Simulation summary

Ca3GeO in #221, with the lattice vectors of Ca3PbO by DFT (PBEsol) (remark: without LO-TO splitting) => top optical phonon 286 cm⁻¹
BaSnO2 in Pma2 by rev-vdW-DF2 (remark: without LO-TO splitting) => top optical phonon 480 cm⁻¹
matlockite-type BaFI in #129 by optB88-vdW (remark: without LO-TO splitting) => top optical phonon 251 cm⁻¹
lead metatantalate (PbTa2O6) in #146 by MACE-MPA-0 (machine-learned potential) (remark: without LO-TO splitting) => top optical phonon 879 cm⁻¹
Ag3In in #164 by DFT (r2SCAN) (remark: without LO-TO splitting) => top optical phonon 159 cm⁻¹
Ru7Co in #38 by PET-OMat-S (machine-learned potential) (remark: without LO-TO splitting) => top optical phonon 260 cm⁻¹
Cu2InGaO4 in #164 by SevenNet-l3i5+D3(BJ) (machine-learned potential) (remark: without LO-TO splitting) => top optical phonon 713 cm⁻¹
CrMoN2 in #164 by PET-OMat-S (machine-learned potential) (remark: without LO-TO splitting) => top optical phonon 599 cm⁻¹
Sr2TiSnO6 in #87, [100] axis strained uniaxially by +0.8% by DFT (PBEsol) (remark: without LO-TO splitting) => top optical phonon 783 cm⁻¹
NiAs-type nickel(II) telluride, under biaxial strain of +1% in the (0001) plane, other dimensions fixed by DFT (r2SCAN) (remark: without LO-TO splitting) => top optical phonon 188 cm⁻¹
AgCu2Co in P-6m2 by DFT (PBEsol) (remark: without LO-TO splitting) => top optical phonon 265 cm⁻¹
Y2ScGaN4 in #99 by PET-OMAD-S (machine-learned potential) (remark: without LO-TO splitting) => top optical phonon 735 cm⁻¹
V3CdN in Pm-3m by SevenNet-0 (machine-learned potential) (remark: without LO-TO splitting) => top optical phonon 554 cm⁻¹
InGaSSe in #187 by SevenNet-l3i5+D3(BJ) (machine-learned potential) (remark: without LO-TO splitting) => top optical phonon 289 cm⁻¹
B1 hafnium carbide by DFT (r2SCAN) (remark: without LO-TO splitting) => top optical phonon 421 cm⁻¹
B2 RuAl in Pm-3m by DFT (PBE) (remark: without LO-TO splitting) => top optical phonon 310 cm⁻¹
BaCaMn2O6 in P4/mmm by PET-OMat-S (machine-learned potential) (remark: not the ground state; without LO-TO splitting) => top optical phonon 529 cm⁻¹
cubic strontium titanate by DFT (PBEsol) (remark: without LO-TO splitting) => top optical phonon 533 cm⁻¹ [measured: highest zone-centre phonon = 546 cm⁻¹ (cubic perovskite, earlier experimental reports)]
indium monotelluride (InTe) in #12, with the lattice vectors of InSe by optB88-vdW (remark: without LO-TO splitting) => top optical phonon 209 cm⁻¹
CuAu-ordered Ga2SbAs in #115, +1.12% [110]/[001] shear strain by PET-MAD-S 1.6 (machine-learned potential) (remark: without LO-TO splitting) => top optical phonon 246 cm⁻¹
GaNi2Al in #225 by PET-OMat-S (machine-learned potential) (remark: without LO-TO splitting) => top optical phonon 296 cm⁻¹
zirconium ditelluride (ZrTe2) in #164, under biaxial strain of +0.75% in the (0001) plane by PBE+D3(BJ) (remark: without LO-TO splitting) => top optical phonon 223 cm⁻¹
FePtCo in P3m1 by EAM (force field) (remark: without LO-TO splitting) => top optical phonon 274 cm⁻¹
Sb3AlPAs3 in #6 by DFT (PBE) (remark: without LO-TO splitting) => top optical phonon 331 cm⁻¹
MgZnO2 in #160, under biaxial strain of +1.2% in the (0001) plane by r2SCAN+D3(BJ)-ATM (remark: without LO-TO splitting) => top optical phonon 553 cm⁻¹
TaAl in #187 by PET-OMat-S (machine-learned potential) (remark: without LO-TO splitting) => top optical phonon 357 cm⁻¹
lanthanum yttrium oxide (LaYO3) in #156 by SevenNet-l3i5+D3(BJ) (machine-learned potential) (remark: without LO-TO splitting) => top optical phonon 483 cm⁻¹
CdHgTe2 in #156, under biaxial strain of +1.5% in the (0001) plane by PET-MAD-S 1.6+D3(BJ) (machine-learned potential) (remark: without LO-TO splitting) => top optical phonon 144 cm⁻¹
Na2HCl in #166 by DFT (PBEsol) (remark: without LO-TO splitting) => top optical phonon 656 cm⁻¹
ZrTi in #221, at 5 GPa by EAM (force field) (remark: without LO-TO splitting) => top optical phonon 246 cm⁻¹
Sc2Ni2SnTe in #160 by PET-OMat-S (machine-learned potential) (remark: without LO-TO splitting) => top optical phonon 245 cm⁻¹
CaSnHf2O6 in #38 by SevenNet-l3i5 (machine-learned potential) (remark: without LO-TO splitting) => top optical phonon 739 cm⁻¹